## Mg$_{7}$CuO$_{8}$ (P4/mmm, #123)
HISS results
volume: 9.2 Å³/atom

## C$_{7}$H$_{6}$N$_{2}$ (P2$_{1}$, #4), at 1.5 GPa
PET-OMAD-S+D3(BJ) (machine-learned potential) results
volume: 8.2 Å³/atom
experiment: C7H6N2 (P21) at ambient pressure: volume = 9.55 Å³/atom (110 K, diffraction)

## C$_{12}$H$_{4}$N$_{4}$S$_{3}$ (Pna2$_{1}$, #33), at 3 GPa
MACE-MPA-0+D3(BJ) (machine-learned potential) results
volume: 11.1 Å³/atom
experiment: C12H4N4S3 (Pna21) at ambient pressure: volume = 12.41 Å³/atom (173 K, diffraction)

## Sc5PdGe4 (P4/mmm)
PET-OMAD-S (machine-learned potential) results
volume: 17.9 Å³/atom

## Cs3AlF6 (I4/mmm)
PET-MAD-S 1.6 (machine-learned potential) results
volume: 20.0 Å³/atom
experiment: Cs3AlF6 (Fm-3m): volume = 20.26 Å³/atom (diffraction)

## CrPt$_{12}$Zn$_{3}$ (P4/mmm, #123)
r2SCAN+rVV10 results
volume: 14.6 Å³/atom

## W (Fm-3m)
LDA results
volume: 15.6 Å³/atom
experiment: W (Im-3m): volume = 15.85 Å³/atom (298 K, diffraction)

## Cu$_{5}$AuAgIn$_{5}$ (Cm, #8)
PBEsol results
volume: 18.1 Å³/atom

## ordered In$_{0.75}$Al$_{0.25}$As$_{0.5}$Sb$_{0.5}$ (P3m1, #156)
r2SCAN results
volume: 30.3 Å³/atom

## ordered Mg$_{0.2}$Cd$_{0.4}$Zn$_{0.4}$O (I$\bar{4}$m2, #119), -1.6% biaxial strain in the (001) plane
SCAN+rVV10 results
volume: 13.2 Å³/atom

## LiCoCl$_{3}$ (Cmc2$_{1}$, #36), spins ferromagnetic
rev-vdW-DF2 results
volume: 21.1 Å³/atom

## Cu$_{2}$MnHfS$_{4}$ (Fmm2, #42)
SevenNet-0+D3(BJ) (machine-learned potential) results
volume: 19.4 Å³/atom

## ordered In$_{0.6}$Sc$_{0.4}$N (C2/m, #12), +2% uniaxial strain along [001]
PBEsol results
volume: 12.2 Å³/atom

## ordered In$_{0.5}$Ga$_{0.5}$As (R$\bar{3}$m, #166), +1.5% biaxial strain in the (11-20) plane
PBEsol results
volume: 20.9 Å³/atom

## GaPbIO6 (P312)
HSE06 results
volume: 13.9 Å³/atom

## Ti$_{3}$NbCu$_{2}$ (P4/mmm, #123)
PBEsol results
volume: 14.9 Å³/atom

## 1T-WSe$_{2}$ (P$\bar{3}$m1, #164)
vdW-DF-C09 results
volume: 20.3 Å³/atom
experiment: WSe2 (P63/mmc): volume = 20.26 Å³/atom (diffraction)

## Mn5SeTe4 (I-4m2)
PBEsol results
remark: not the ground state
volume: 28.9 Å³/atom

## C$_{22}$H$_{12}$Te$_{4}$ (P$\bar{1}$, #2)
vdW-DF2 results
remark: doubtful: it relaxed to a cell whose proportions differ from the given one's by over 8%
volume: 13.9 Å³/atom

## InGa2Sb3As6 (P3m1)
PET-OMat-S (machine-learned potential) results
volume: 30.4 Å³/atom

## V$_{2}$TaGe$_{6}$ (C222, #21)
MACE-MPA-0 (machine-learned potential) results
volume: 15.3 Å³/atom

## Ge$_{3}$Si$_{2}$C (P3m1, #156), at 6 GPa
GFN1-xTB (tight binding) results
volume: 18.6 Å³/atom

## LaCoC$_{2}$ (P4$_{1}$, #76)
PBEsol results
volume: 13.1 Å³/atom

## Mn3Sn (P63/mmc)
r2SCAN results
remark: doubtful
volume: 16.5 Å³/atom

## ordered Sc$_{0.5}$In$_{0.5}$N (P3m1, #156), -3.6% uniaxial strain along [0001]
SevenNet-l3i5 (machine-learned potential) results
volume: 14.8 Å³/atom

## FeRuN4 (P21212)
HSEsol results
volume: 8.0 Å³/atom

## AgGaS$_{2}$ (R$\bar{3}$m, #166)
PBEsol results
volume: 20.0 Å³/atom
experiment: AgGaS2 (I-42d): volume = 21.15 Å³/atom (diffraction)

## NaInO2 (I-42d)
PBEsol results
volume: 15.6 Å³/atom

## AuAl (P2$_{1}$/m, #11)
OFR2 results
volume: 16.9 Å³/atom

## BaCu2SnGe (I4mm), +2.4% biaxial strain in the (001) plane
r2SCAN results
volume: 22.5 Å³/atom

## C$_{10}$H$_{9}$N$_{3}$ (P$\bar{1}$, #2), at 1 GPa
PET-OMAD-S+D3(BJ) (machine-learned potential) results
volume: 8.7 Å³/atom
experiment: C10H9N3 (P-1) at ambient pressure: volume = 10.40 Å³/atom (200 K, diffraction)

## Pt$_{4}$CoCu$_{5}$ (C2/m, #12)
SevenNet-l3i5 (machine-learned potential) results
volume: 13.3 Å³/atom